First-principles data

rock-salt KF, biaxial ε∥ = +0.8%, (111) plane
functional: hybrid DFT (HSE06)
volume: 19.6 Å³ per atom
measured: unstrained KF (Fm-3m): volume 19.11 Å³/atom (diffraction)

CdIn2TeSSe2 [No. 1]
functional: DFT (r2SCAN)
mean electronic relative permittivity: 6.707
long-wavelength refractive index (mean over directions): 2.590

TaNbRu2 [P4/mmm]
functional: rSCAN
calculated band gap: 0.00 eV

SrHfIr2Al intermetallic [No. 119]
functional: hybrid DFT (HSE06)
remark: doubtful: it includes the strain energy of another functional's geometry
formation energy: -0.78 eV per atom